Formula  Space group  Case  observed  Functional  Atomic volume [Å3/atom]
T2-MgAl2C2  -  at 2 GPa  MgAl2C2 (P-3m1) at ambient pressure: volume = 11.49 Å³/atom (298 K, diffraction)  DFT (PBE)  11
Mg2Si  Fm-3m  -1.5% uniaxial strain along [001]  unstrained Mg2Si (Fm-3m): volume = 21.22 Å³/atom (diffraction)  PET-OMat-S (machine-learned potential)  21
ordered Zn0.25Cd0.75S  P-43m  -  -  DFT (PBEsol)  23
CaO  -  +3.6% biaxial strain in the (001) plane  unstrained CaO (Fm-3m): volume = 13.92 Å³/atom (298 K, diffraction)  DFT (PBE)  15
CsCl-type MgLa  -  -  volume = 31.17 Å³/atom (diffraction)  DFT (r2SCAN)  31
rocksalt TiC  Fm-3m  +1.2% biaxial strain in the (001) plane  unstrained TiC (Fm-3m): volume = 10.13 Å³/atom (diffraction)  DFT (PBE)  10
hexagonal ReB2  P6_3/mmc  at 4 GPa  ReB2 (P63/mmc) at ambient pressure: volume = 9.08 Å³/atom (diffraction)  DFT (PBEsol)  9
rhombohedral ScCuO2  -  -  volume = 12.75 Å³/atom (diffraction)  rigid-ion Morse (force field)  13
6H-SiC  -  +0.8% biaxial strain in the (11-20) plane  unstrained SiC (6-layer polytype, P63mc): volume = 10.36 Å³/atom (diffraction)  GFN1-xTB (tight binding)  11
Li3As  P6_3/mmc  -  volume = 16.27 Å³/atom (diffraction)  DFT (PBEsol)  16
K2O6BrCl  R3m  -  -  DFT (r2SCAN)  16
MoTaW2  P4/mmm  -  -  EAM (force field)  16
ScCu2Si2  I4/mmm  -  -  DFT (LDA)  14
alpha-alane (AlH3)  -  at 15 GPa  AlH3 (Pnnm) at ambient pressure: volume = 9.52 Å³/atom (293 K, diffraction)  DFT (PBEsol)  6
rocksalt CdO  -  -  volume = 12.94 Å³/atom (diffraction)  DFT (r2SCAN)  13
L12 PdCu3  Pm-3m  -  volume = 12.56 Å³/atom (diffraction)  DFT (PBE)  13